Simulation summary

ordered Mg0.5Cd0.5In2Se4 (space group F-43m) / HSE06@PBE / calculated bandgap energy: 1.24 eV
AgInSTe (space group I212121), -2.25% uniaxial deformation along [010] / PBEsol (remark: doubtful: the gap is so narrow that the bands may be crossed or inverted) / calculated bandgap energy: 0.14 eV
MoW2O9 (space group Cmmm), +1.5% uniaxial strain along [001] / r2SCAN+rVV10 / calculated bandgap energy: 0.53 eV
CaPbHf2O6 (space group Amm2) / LDA / calculated bandgap energy: 3.22 eV
BiSbSeTe2 (space group Imm2), +2.25% uniaxial strain along [100], other dimensions held / PBE+D3(BJ) / calculated bandgap energy: 0.00 eV
zirconium oxysulfide (ZrOS) (space group P-4m2) / PBE0@PBE / calculated bandgap energy: 3.63 eV
ordered Hf0.5Zr0.5Cl4 (space group P2), (001)-plane biaxial strain: +1.5% / HSE06@PBE / calculated bandgap energy: 5.25 eV
Mg3MnZn2O6 (space group P3m1) / PBEsol (remark: not the ground state) / calculated bandgap energy: 0.00 eV
layered hexagonal scandium nitride, -3% uniaxial deformation along [0001] / revPBE+D3(BJ)-ATM / calculated bandgap energy: 0.39 eV; vs expt.: unstrained ScN (Fm-3m): band gap 0.9 eV
MoMn2Si (space group Fm-3m) / r2SCAN / calculated bandgap energy: 0.00 eV
TaLiS2 (space group P63/mmc) / TPSS / calculated bandgap energy: 0.20 eV
Zr3Si3N8 (space group R3), (0001)-plane biaxial strain: -4.5% / PBE / calculated bandgap energy: 2.72 eV
sodium lanthanum titanate (NaLaTi2O6) (space group Amm2), shear strain of +5.4% between the [010] and [001] directions / HSE06 / calculated bandgap energy: 3.75 eV
Si5Ge3 (space group P-43m) / PBE / calculated bandgap energy: 0.53 eV
ordered Sc0.6In0.4N (space group C2/m), -0.5% uniaxial deformation along [001] / PBEsol / calculated bandgap energy: 1.13 eV
SrCd2As2 (space group P-3m1), lattice fixed to that of SrCu2As2 / HSE06 / calculated bandgap energy: 0.96 eV
ordered CuInS1.5Se0.5 (space group C2) / PBE+D4+U / calculated bandgap energy: 0.65 eV; vs expt.: CuInS1.5Se0.5 (alloy, I-42d): band gap 1.33 eV (film, 295 K, optical transmission)
HfAg3C (space group Pm-3m) / r2SCAN / calculated bandgap energy: 0.00 eV
ordered Cd0.5Zn0.5S0.75Se0.25 (space group P3m1) / HSE06+D3(BJ) / calculated bandgap energy: 1.86 eV
NaAg3S2 (space group Fd-3m) / PBE / calculated bandgap energy: 1.24 eV
yttrium niobate (YNbO4) (space group Cmmm) / PBE / calculated bandgap energy: 2.37 eV; vs expt.: YNbO4 (C2/c): optical gap 4.3 eV (luminescence excitation spectrum)
CoAu (space group R-3m), on the lattice of AgAu / PBE / calculated bandgap energy: 0.00 eV
RuCuAl6 (space group P-6m2), at 2.5 GPa / PBEsol / calculated bandgap energy: 0.00 eV
Na6PBi (space group P-6m2), +1.5% biaxial strain in the (0001) plane / PBEsol0 / calculated bandgap energy: 0.96 eV
ordered ZrS0.5Se1.5 (space group P-3m1), P-3m1 chemical order, 25% hetero-pairs / HSE06 / calculated bandgap energy: 0.89 eV
Zr2TaCo3 (space group Cm) / r2SCAN (remark: doubtful) / calculated bandgap energy: 0.00 eV
GeTiO3 (space group Amm2), 16 GPa / PBEsol+U / calculated bandgap energy: 2.10 eV
Ba2CaMoO6 (space group I4/m) / rVV10 / calculated bandgap energy: 2.18 eV
Ta2CrV2N5 (space group P3m1), +1% uniaxial strain along [0001] / PBEsol / calculated bandgap energy: 0.00 eV
Pt2AgZn (space group Pmmm) / r2SCAN / calculated bandgap energy: 0.00 eV
CdHgZn2Se4 (space group P3m1), -1% biaxial strain in the (11-20) plane / HSE06@PBE / calculated bandgap energy: 0.89 eV
HfNBr (space group Pmmn), at 2 GPa / PBE0@PBE / calculated bandgap energy: 3.98 eV